Computed values

SnGeO4 [Pmn21, orthorhombic] by DFT (PBE) -> lattice constant a 3.093 Å, lattice constant b 9.340 Å, lattice constant c 4.634 Å, density 6.335 g/cm³, mean distance to the nearest neighbour 1.963 Å
Sn4Ge2Se3Te3 [P2/m, monoclinic], at 4 GPa by DFT (PBEsol) -> volume 25.4 Å³/atom
VMo2N3 [Cmc21, orthorhombic] by DFT (r2SCAN) -> formation energy -0.74 eV/atom
2H-MnBaO3 [P63/mmc, hexagonal], -0.75% biaxial strain in the (0001) plane by DFT (PBEsol) -> volume 13.3 Å³/atom; vs experimental value: unstrained MnBaO3 (P63/mmc): volume = 13.54 Å³/atom (diffraction)
Ni by DFT-LDA -> volume 10.0 Å³/atom; vs experimental value: volume = 10.94 Å³/atom (diffraction)
PtY2Li [Fm-3m, cubic] by DFT-LDA -> density of states within about 0.2 eV of the Fermi level 0.800 states/eV per atom, mean Fermi velocity 3.077 10⁵ m/s
Co3RhFe4 [P4/mmm, tetragonal], at 9 GPa by DFT (PBE) -> density of states within about 0.2 eV of the Fermi level 0.756 states/eV per atom, spin polarisation near the Fermi level -60.44 %, largest spin moment on one atom 2.812 μB
Ca4MnS5 [P-6m2, hexagonal] by SevenNet-l3i5 (machine-learned potential) -> formation energy -1.69 eV/atom
Al3InP2As2 [I212121, orthorhombic] by PET-OMat-S (machine-learned potential) -> energy relative to the Pmm2 order -4.921 meV/atom
Hf2SSe3, sheet by HSE06@PBE -> ionization energy 5.98 eV
3R-WS2 [R3m], -0.75% biaxial strain in the (0001) plane by GFN1-xTB (tight binding) -> mean electron effective mass 0.82 m_e
Pd4GeSi3 [Pm], on the lattice of Ni4GeSi3 by DFT (PBE) -> density of states within about 0.2 eV of the Fermi level 0.183 states/eV per atom